First-principles data

According to MACE-MPA-0 (machine-learned potential), CdVO3 (space group Cmcm) has a K_0 of 85 GPa.

At the EAM (force field) level, WRe (space group Cmmm) ((100) plane strained biaxially by +2%) (remark: without LO-TO splitting) shows a maximum zone-center phonon frequency (no LO-TO splitting) of 188 cm⁻¹.

According to revPBE, Mn2IrCu (space group C2/m) has a net spin moment of 0.0 μB per atom.

At the HSE06@PBE level, LaYAl2O6 (space group I-42m) (+1.6% [100] uniaxial strain, lateral dimensions fixed) shows a calculated min. direct gap of 5.468 eV.

According to CHGNet 0.3.0 (machine-learned potential), VPt6Si6 (space group P6/mmm) (under 10 GPa) has an average volume per atom of 15 Å³ per atom.

According to SevenNet-0 (machine-learned potential), LuInO3 (space group R-3c) has a formation energy per atom of -2.5 eV/atom.

At the rev-vdW-DF2 level, h-BN (space group P63/mmc) ((0001) plane strained biaxially by +1%) shows an ε_zz (z normal to the (0001) plane) of 0.167 %.

According to PET-OMAD-S (machine-learned potential), InGa3Al2N6 (space group R3) (+3% biaxial strain in the (0001) plane, other dimensions held) has a strain energy of 26.67 meV/atom and an average in-plane normal stress (+ tensile, − compressive) of 11.43 GPa.

According to GGA-PBE, Sn2GeC (space group P-4m2) has an average volume per atom of 23 Å³ per atom.

At the r²SCAN+D3(BJ) level, HgZnS2 (space group P-3m1) (remark: doubtful: it includes the strain energy of another functional's geometry) shows a formation energy per atom of -0.4 eV/atom.

According to GGA-PBEsol, rutile ZnF2 (space group P42/mnm) has an average volume per atom of 12 Å³ per atom. When it is measured, the volume is 11.56 Å³/atom (diffraction).

At the PET-OMat-S (machine-learned potential) level, Ni9Ga3C (space group P4/mmm) (+1.5% biaxial strain parallel to (001), zero out-of-plane strain) shows a strain energy of 6.224 meV/atom and an average in-plane normal stress (+ tensile, − compressive) of 5.718 GPa.

According to SCC-DFTB (tight binding), hexagonal diamond Si (space group P63/mmc) (uniaxial strain ε = -1% along [1-100]) has a min. optical phonon freq. at Γ (imag. as negative) of 124.6 cm⁻¹.

According to PBE+U, MnZnFe4O8 (space group F-43m) has an a of 8.584 Å.

According to GGA-PBE, YTe (space group P-6m2) ((0001) plane strained biaxially by +0.75%) has an average DOS within approximately ±0.2 eV of the Fermi level of 1.369 states/eV per atom, a mean magnitude of the group velocity on the Fermi surface of 2.644 10⁵ m/s, a strain energy of 0.891 meV/atom and an average in-plane normal stress (+ tensile, − compressive) of 0.732 GPa.

According to GGA-PBEsol, LuGaO3 (space group P3m1) (-1.2% biaxial strain in the (0001) plane) has a density of 8.160 g cm⁻³, a shortest Ga–neighbor distance in the first coordination shell of 1.839 Å, a first-shell Ga bond distance (max.) of 1.920 Å and an ε_zz (z normal to the (0001) plane) of 2.255 %. In the lab, unstrained LuGaO3 (phase not stated) shows a density of 8.8 g/cm³.

According to RPBE, Sn2HfTiO6 (space group I4mm) (remark: doubtful) has a conduction-band effective mass of 1.04 m_0.

At the GGA-PBE level, Cd4ZnS2Te3 (space group R3m) shows an a of 4.421 Å, a c-axis lattice parameter of 54.29 Å, a density of 5.214 g cm⁻³ and an average distance from each atom to its closest neighbor of 2.655 Å.

According to GGA-PBEsol, CsCl-type RuAl has a density of 8.030 g cm⁻³, an average distance from each atom to its closest neighbor of 2.581 Å, an a of 2.981 Å and an average distance from the Ru site to its 8 nearest neighbors of 2.581 Å. In experiments on it, the density is 7.87 g/cm³ (CsCl type (B2), theoretical density) and a = 2.992 Å (diffraction).

According to revPBE, Ba3ZrHf2O9 (space group P4/mmm) (uniaxial strain ε = -3% along [001]) has a conduction-band effective mass of 0.49 m_0.

According to r²SCAN, ScCu2 (space group I4/mmm) (remark: without LO-TO splitting) has a maximum zone-center phonon frequency (no LO-TO splitting) of 263 cm⁻¹.

At the PET-OMat-S (machine-learned potential) level, a nanosheet of SnSb2Te4 (remark: without LO-TO splitting) shows a maximum zone-center phonon frequency (no LO-TO splitting) of 160 cm⁻¹.

At the SCAN level, Pb2SeTe (space group Pmc21) (remark: doubtful: it includes the strain energy of another functional's geometry) shows a formation energy per atom of -0.4 eV/atom.

At the GGA-PBEsol level, ordered Hf0.5Zr0.5S2 (space group Pc) shows a mean first-shell distance ⟨R⟩ for the S site of 2.586 Å.

According to r²SCAN, trigonal Te (+1% biaxial strain parallel to (0001), zero out-of-plane strain) has a calculated min. direct gap of 0.593 eV. In experiments on unstrained Te (P3121), the band gap is 0.33 eV (0 K, direct).

At the GGA-PBEsol level, tetragonal Ruddlesden-Popper Sr3Hf2O7 (space group I4/mmm) (uniaxial strain ε = +2% along [110]) shows an average volume per atom of 15 Å³ per atom.

According to LAK, Ga3AlN4 (space group P3m1) (-1.6% uniaxial strain along [0001]) has an average volume per atom of 11 Å³ per atom.

At the TPSS level, a nanosheet of ordered Sb2S1.5Se1.5 (remark: doubtful) shows a conduction band minimum below the vacuum level of 4.5 eV.

At the GGA-PBEsol level, PdNiSi2 (space group Pmn21) (uniaxial strain ε = +2.4% along [010]) shows an average volume per atom of 13 Å³ per atom.

At the GGA-PBEsol level, HfCu (space group Pm-3m) shows a formation energy per atom of -0.1 eV/atom.

According to MACE-MPA-0 (machine-learned potential), HfMoN2 (space group P-6m2) (under 9 GPa) has a min. optical phonon freq. at Γ (imag. as negative) of 147.7 cm⁻¹.

According to WC, a nanosheet of CrI2 (remark: doubtful) has a harmonic mean of the directional hole effective masses of 0.676 m_0.